Simulation summary

When AlGaP2 [P-4m2, #115] (ε_biax = -2.4% in the (100) plane, all other strains zero) is calculated with PBEsol, the effective mass of electrons is 0.33 mₑ.
When Zr4SSeTe6 [Pm, #6] is calculated with r²SCAN+rVV10 (remark: doubtful), the average DOS within approximately ±0.4 eV of the Fermi level is 0.334 states/eV per atom.
In the lab, unstrained SrTiO3 (cubic perovskite, Pm-3m) shows a smallest direct gap of 3.75 eV. When cubic strontium titanate (biaxially strained by -1% in the (110) plane) is calculated with GW (G0W0@PBE), the calculated E_g^dir is 3.545 eV.
We ran PBEsol on Al2In3As5 [Cm, #8] (biaxially strained by +1.5% in the (001) plane) and found that its cell volume per atom is 26.3 A^3/atom.
When Al3In3P4As2 [Cm, #8] (biaxially strained by +0.8% in the (010) plane) is calculated with PBEsol, the calculated band gap is 1.21 eV.
When ZnCdMg2S4 [Cm, #8] is calculated with r²SCAN+D4, the hole eff. mass (directional harmonic avg.) is 0.619 mₑ.
We ran r2SCAN on In2GeHfO7 [Cm, #8] and found that its calculated E_g^dir is 2.962 eV.
In the lab, AuIn2 (Fm-3m) shows a volume of 22.91 Å³/atom (diffraction). When AuIn2 [I4/mmm] is calculated with PBE, the cell volume per atom is 23.8 A^3/atom.
When LaSi2TaO8 [I-4m2, #119] is calculated with B3LYP, the calculated band gap is 4.78 eV.
We ran PBE on rocksalt sodium bromide (biaxially strained by -1.2% in the (001) plane) and found that its strain-induced change in total energy is 1.620 meV/atom and its mean biaxial stress (tension positive) is -0.593 GPa.
When Ni2CoFe [R3m, #160] is calculated with PBEsol, the lattice parameter a is 3.937 Å, the c lattice constant is 19.24 Å, the theoretical density is 8.954 g/cm^3, the ⟨d_NN⟩ is 2.362 Å, the shortest Co–X distance (X in the first shell) is 2.304 Å and the longest Co–neighbour distance in the first coordination sphere is 2.804 Å.
When CaLi2Si [Fm-3m, #225] is calculated with PBEsol (remark: doubtful), the average DOS within approximately ±0.4 eV of the Fermi level is 0.068 states/eV per atom.
We ran SevenNet-l3i5 (machine-learned potential) on HfRe2 [P63/mmc] (-0.75% biaxial strain in the (0001) plane) and found that its cell volume per atom is 17.4 A^3/atom.
We ran PBE+D3(BJ) on MoWP2I2 [P-6m2, #187] (4 GPa) and found that its average DOS within approximately ±0.2 eV of the Fermi level is 0.504 states/eV per atom.
We ran PBEsol0 on Cd3ZnS4 [P-43m] (at 1.5 GPa) and found that its calculated band gap is 2.93 eV.
When Ga3In2P4As [Imm2, #44] (biaxially strained by -0.8% in the (010) plane) is calculated with PBE, the cell volume per atom is 23.3 A^3/atom.
When TiEuB3 [P2_1/m, #11] is calculated with PBE+U, the formation energy per atom is -0.43 eV/atom.
When Tl2CoBa2O6 [Cm, #8] is calculated with r2SCAN, the net magnetic moment μ is 0.25 μB/atom.
As measured, unstrained SnO (litharge type (B10), P4/nmm) has a = 3.802, c = 4.836 Å (299 K). As measured, unstrained SnO (tetragonal, P4/nmm) has a density of 6.45 g/cm³ (298 K). When alpha-tin monoxide (biaxially strained by +0.5% in the (001) plane) is calculated with PBE+D3(BJ), the lattice parameter a is 3.856 Å, the c lattice constant is 4.742 Å, the theoretical density is 6.344 g/cm^3, the ⟨d_NN⟩ is 2.246 Å, the shortest Sn–X distance (X in the first shell) is 2.246 Å and the longest Sn–neighbour distance in the first coordination sphere is 2.246 Å.
We ran PBE+U on FeLi5Ge2O8 [C2, #5] and found that its maximum local spin moment is 4.230 μ_B.
When ScPb2SbO6 [P4/mmm] is calculated with r²SCAN+rVV10, the formation energy per atom is -2.07 eV/atom.
When Al4Te2SeS [P3m1, #156] (cell parameters taken from Ga4Te2SeS) is calculated with PBE+D3(BJ), the calculated E_g^dir is 0.881 eV.
We ran r2SCAN on MnCuMg14O16 [P4/mmm, #123] and found that its average DOS within approximately ±0.4 eV of the Fermi level is 0.067 states/eV per atom, its spin polarization near the Fermi level is 1.76 % and its maximum local spin moment is 3.864 μ_B.
We ran PBEsol on MoCaSr2O6 [Fm-3m, #225] (6 GPa) (remark: doubtful) and found that its hole eff. mass (directional harmonic avg.) is 1.478 mₑ.